First-principles data

At the PET-OMat-S (machine-learned potential) level, manganese molybdate (MnMoO₄) (No. 125) (remark: not the ground state) shows a volume of 11.7 Å3/atom. In experiments on MnMoO4 (C2/m), the volume is 14.23 Å³/atom (diffraction). According to PBEsol, Ga₄Ni₂LuDy (No. 38) (remark: not the ground state) has a volume of 16.3 Å3/atom. According to MS-B86bl, Hf3Co2Cu3 (P-62m) has a volume of 15.1 Å3/atom. At the PBEsol level, Mg2CoCu3O6 (Pm) (spins parallel) shows a volume of 9.7 Å3/atom. At the BEEF-vdW level, BiSc₂Y₂Se₃ (No. 65) shows a volume of 24.5 Å3/atom. At the PBEsol level, NiLa₄O₈ (No. 65) shows a volume of 13.4 Å3/atom. At the r²SCAN+D3(BJ) level, Zr₃Se₂ (No. 139) (P = 1.5 GPa) shows a volume of 21.0 Å3/atom. At the r²SCAN+D3(BJ) level, silicon tetrafluoride (SiF₄) (No. 15) shows a volume of 13.6 Å3/atom. In experiments on SiF4 (I-43m), the volume is 15.83 Å³/atom (diffraction). According to PBEsol, Ti3TaAl2N2 (P3m1) has a volume of 13.1 Å3/atom. At the r2SCAN level, Ti₆ZrHfN₈ (No. 69) shows a volume of 10.2 Å3/atom. According to rev-vdW-DF2, MoSeTe (No. 186) has a volume of 22.8 Å3/atom. At the GAM level, CoMgK₂H₆ (No. 164) (P = 2.5 GPa) shows a volume of 13.1 Å3/atom. At the PBEsol level, V₂CrCN₂ (No. 69) shows a volume of 8.5 Å3/atom. According to rev-vdW-DF2, SnSi₄C₃Ge₂ (No. 44) (under biaxial strain of -0.5% in the (100) plane) has a volume of 16.0 Å3/atom. At the BEEF-vdW level, WSrF₆ (No. 225) (initial space group I4/m) shows a volume of 21.9 Å3/atom. At the HSE06+D3 level, CH₄N₂Se (No. 62) shows a volume of 12.2 Å3/atom.